First-principles data

Pd₂Si₅GeP₄ (space group P1) | PBEsol0 | calculated min. direct gap 1.805 eV
As₂S₃ (space group P-1), (001) biaxial strain, ε = +2% | r2SCAN+D3(BJ) | average volume per atom 25.4 Å³ per atom; vs experiment: unstrained As2S3 (P-1): volume = 24.42 Å³/atom (diffraction)
In₂GaAlSb₄ (space group Amm2), +1% biaxial strain in (001), no Poisson relaxation | r²SCAN | nearest-neighbor distance averaged over all atoms 2.738 angstrom | min. Sb–1NN distance 2.704 angstrom | longest Sb bond length in the first coordination shell 2.834 angstrom
CsTlRuF₆ (space group F-43m) | GGA-PBEsol | average volume per atom 18.6 Å³ per atom
Zn₃NbAu₄ (space group P4/mmm) | r²SCAN | minimum optical phonon frequency ω_min at the Γ point (imaginary modes negative) 40.99 cm⁻¹
MnCu₄ZnInGa (space group P4/mmm) | MACE-MPA-0 (machine-learned potential) (remark: doubtful: it relaxed to a cell whose proportions differ from the given one's by over 8%) | formation energy -0.02 eV atom⁻¹
Rb₄AgI₅ (space group Immm), with the lattice vectors of Rb₄KI₅ | TPSSh | calculated min. direct gap 3.150 eV
La₃Y₅ScGa₆ (space group F222) | GGA-PBEsol | DOS within ~0.4 eV of EF 1.002 states/eV per atom
Ga₅Sb₃N₅As₃ (space group Pm) | r2SCAN-L | calculated band gap 0.00 eV
C₆H₄BrNO₂ (space group P-1), at 1.5 GPa | r2SCAN+D3(BJ)-ATM | average volume per atom 10.4 Å³ per atom; vs experiment: C6H4BrNO2 (P-1) at ambient pressure: volume = 11.70 Å³/atom (100 K, diffraction)
HfZr3Ti4Ge4 (space group Amm2), -3.6% biaxial strain in the (010) plane | r²SCAN | longest Hf bond length in the first coordination shell 2.831 angstrom | εzz (z normal to the (010) plane) 2.346 %
ZrTaAg₈ (space group C2/m) | EAM (force field) (remark: without LO-TO splitting) | highest optical phonon frequency at Γ 199 cm⁻¹
Bi2RuAlO6 (space group R-3m) | rSCAN | magnetic moment 0.10 μB per atom
SnSSe (space group P6₃mc) | PET-OMat-S+D3(BJ) (machine-learned potential) (remark: without LO-TO splitting) | highest optical phonon frequency at Γ 322 cm⁻¹
HfCo₆Ge₆ (space group P6/mmm), (10-10) biaxial strain, ε = +0.8% | GGA-PBEsol | average volume per atom 12.8 Å³ per atom
La₂Zr₂O₇ pyrochlore, (001) biaxial strain, ε = -1% | HLE16 (remark: doubtful) | hole effective mass (harmonic mean over directions) 0.966 mₑ
BaSrGeAs₂ (space group P2₁), (001) biaxial strain, ε = -0.75% | r²SCAN | a 7.517 angstrom | cell parameter along the b axis 9.458 angstrom | c-axis length 8.656 angstrom | D_calc 5.017 g/cc | nearest-neighbor distance averaged over all atoms 2.711 angstrom | min. Ba–1NN distance 3.227 angstrom
ZrRhGa (space group P-6m2) | r²SCAN | formation energy -0.80 eV atom⁻¹
GeSb (space group R3m) | r2SCAN+rVV10 | stiffness matrix element C33 24.94 GPa | stiffness matrix element C44 13.92 GPa | νH 0.226
Pb₃Cu₂O₅ (space group Immm) | TM | DOS within ~0.2 eV of EF 0.246 states/eV per atom
Mo₂AuSe₄ (space group Fd-3m) | r2SCAN+rVV10 (remark: not the ground state) | average volume per atom 22.8 Å³ per atom
FeCo₂Zn (space group Fm-3m) | SCAN (remark: doubtful: it includes the strain energy of another functional's geometry) | formation energy -0.09 eV atom⁻¹
TaAu₆Ag (space group C2/m) | SevenNet-l3i5 (machine-learned potential) | average volume per atom 17.9 Å³ per atom
PdPt₆Ni₅ (space group Immm) | PET-OMat-S (machine-learned potential) (remark: without LO-TO splitting) | highest optical phonon frequency at Γ 236 cm⁻¹
VNiSi (space group P6₃/mmc) | PBEsol+SOC | DOS within ~0.2 eV of EF 0.958 states/eV per atom
NaYO2 (space group I41/amd) | HSE | calculated band gap 6.00 eV
SrVAsO₆ (space group P312) | PBEsol+DMFT | largest screened d-shell local moment in the paramagnetic phase 0.000 Bohr magnetons | maximum instantaneous local moment of a d shell 1.427 Bohr magnetons
alpha-Bi2SeO5 (space group Aem2) | rVV10 | CBM effective mass 0.63 mₑ
Na₂Cu₂CrTe₄ (space group C2/m) | PET-OMat-S (machine-learned potential) | average volume per atom 24.5 Å³ per atom
tetragonal Zn₃P₂, at 20 GPa | GGA-PBEsol | average volume per atom 15.0 Å³ per atom; vs experiment: Zn3P2 (P42/nmc) at ambient pressure: volume = 18.59 Å³/atom (diffraction)
C6Cl2N2S4 (space group P21/c), at 4 GPa | r2SCAN+D3(BJ) | average volume per atom 14.1 Å³ per atom; vs experiment: C6Cl2N2S4 (P21/c) at ambient pressure: volume = 16.90 Å³/atom (293 K, diffraction)
VFe₃ (space group I4/mmm) | AM05+SOC (remark: doubtful) | DOS within ~0.2 eV of EF 0.771 states/eV per atom | maximum local spin moment 2.294 Bohr magnetons | maximum absolute site-resolved orbital moment m_orb 0.062 Bohr magnetons